When stannite Cu2HgSiTe4 (I-42m) is calculated with HSEsol, the formation energy is -0.23 eV/atom.

We ran DFT (r2SCAN) on Ta5W2C5 (I4/mmm) and found that its shear modulus is 191 GPa and its Young's modulus is 480 GPa.

When GdGe26Si26N (R3m) is calculated with hybrid DFT (HSE06), the calculated band gap is 0.00 eV.

We ran r2SCAN+rVV10 on Al$_6$TcSi$_{16}$SeO$_{48}$ (P1) (remark: the magnetic order is undecided) and found that its magnetic moment is 0.04 μB/atom.

When ZrGa2 (Imma) is calculated with DFT (r2SCAN), the volume is 17.4 Å³/atom. Measurements on ZrGa2 (Cmmm) find a volume of 17.69 Å³/atom (diffraction).

We ran DFT (r2SCAN) on interstitial H in Ni4GaSi7 (Cm) and found that its binding energy of one added H atom is -0.60 eV, its volume that one added H atom takes up is 5.0 Å³ and its change of the cell's net moment with one H atom added is 0.00 μB.

When the (201) surface of GeAs (germanium arsenide) (C2/m) is calculated with DFT (r2SCAN), the surface energy is 0.03 J/m2.

When NaCu3Ge4O12 (Im-3) is calculated with DFT (r2SCAN), the formation energy is -1.43 eV/atom.

When anatase hafnia is calculated with DFT (r2SCAN), the formation energy is -3.77 eV/atom. Measurements on HfO2 (monoclinic, P21/c) find a formation enthalpy of -1144.7 kJ/mol, or -3.9547 eV/atom (298 K).

When Ni$_8$Zn$_8$B (I4/mmm) is calculated with DFT (r2SCAN), the formation energy is -0.19 eV/atom.

When Ra$_2$CePtO$_6$ (Fm$\bar{3}$m) is calculated with r2SCAN+U, the formation energy is -2.65 eV/atom.

When an YScBr$_3$(20$\bar{1}$) slab (C2/m) (against: TiO2) is calculated with HSE06, as a correction to r2SCAN+rVV10, the ionisation energy by HSE06 is 4.22 eV and the electron affinity by HSE06 is 3.14 eV.

We ran DFT (r2SCAN) on Pt$_{10}$As$_3$Te$_{17}$ (P1) and found that its volume is 25.0 Å³/atom.

When CaMgO$_2$ (calcium magnesium oxide) (Pmmn) is calculated with DFT (r2SCAN), the magnetic moment is 0.00 μB/atom.

We ran hybrid DFT (HSE06) on SiP (silicon phosphide) (C2/m) (anion: P) and found that its energy of hydrolysis to PH3 is -1.47 eV per H₂O.

We ran DFT (r2SCAN) on Ru$_3$Zn$_2$Si$_2$ (I4/mmm) and found that its density is 9.04 g/cm³, its energy above competing phases is 20 meV/atom, its cohesive energy is 4.90 eV/atom and its states at Fermi level is 0.54 per eV per atom.

When Mn$_2$GeO$_6$ (Pmma) is calculated with DFT (r2SCAN), the density is 5.57 g/cm³, the energy above competing phases is 1 meV/atom and the cohesive energy is 4.99 eV/atom.

When a La$_2$OS(0001) slab (R$\bar{3}$m) is calculated with DFT (r2SCAN), the surface energy is 0.80 J/m2.

When the (100) surface of BeTe (beryllium telluride) (P4$_2$/mnm) is calculated with the study of adsorption in HSE06+D4 (starting from r2SCAN's structures), the adsorption energy of CO by HSE06+D4 is -0.74 eV.

We ran DFT (r2SCAN) on MgHf3N4 (I4/mmm) and found that its shear modulus is 189 GPa and its Young's modulus is 455 GPa.

When Cs$_2$BaSiO$_4$ (C2/m) is calculated with DFT (r2SCAN), the magnetic moment is 0.00 μB/atom.

We ran DFT (r2SCAN) on Pt$_3$Pb$_7$ (Im$\bar{3}$m) and found that its volume is 25.4 Å³/atom.

When α-tungsten(VI) oxide (P4/ncc) is calculated with r2SCAN+U, the magnetic moment is 0.00 μB/atom.

We ran DFT (r2SCAN) on Hf$_4$Co$_7$Sn$_4$ (P$\bar{4}$3m) and found that its formation energy is -0.37 eV/atom.

We ran DFT (r2SCAN) on Sm$_2$Ni$_2$Si$_2$I (P$\bar{4}$m2) and found that its energy above competing phases is 29 meV/atom and its states at Fermi level is 0.32 per eV per atom.

When K$_3$VSe$_4$ (P2$_1$2$_1$2$_1$) is calculated with r2SCAN+rVV10, the bulk modulus is 16 GPa.

When Li$_2$LaAlO$_4$ (I$\bar{4}$2m) is calculated with hybrid DFT (HSE06), the calculated band gap is 6.62 eV.

We ran DFT (r2SCAN) on V$_5$S$_8$ (pentavanadium octasulfide) (C2/m) and found that its density is 3.41 g/cm³, its energy above competing phases is 34 meV/atom, its cohesive energy is 4.78 eV/atom and its states at Fermi level is 0.24 per eV per atom. In the lab, it shows a density of 3.9 g/cm³ (single crystal, F2/m setting, measured density).

When In$_8$Ga$_{24}$BiP$_{31}$ (P1) is calculated with r2SCANh, the volume is 21.7 Å³/atom.

When Co$_7$Zn$_4$Si (Immm) is calculated with DFT (r2SCAN), the largest atomic moment is 2.23 μB, the magnetisation is 0.00 T, the size of the spin polarisation at Fermi level is 0.00 % and the lead of parallel spins over the best other order is -21 meV per magnetic atom.

We ran r2SCAN+rVV10 on Li$_3$TeF (Pm$\bar{3}$m) and found that its volume is 14.6 Å³/atom.

When a D023 titanium trialuminide(114) slab (I4/mmm) is calculated with the study of adsorption in HSE06 (starting from r2SCAN's structures), the adsorption energy of H by HSE06 is -0.59 eV, the adsorption energy of N by HSE06 is -1.66 eV and the adsorption energy of H less that of N by HSE06 is 1.07 eV.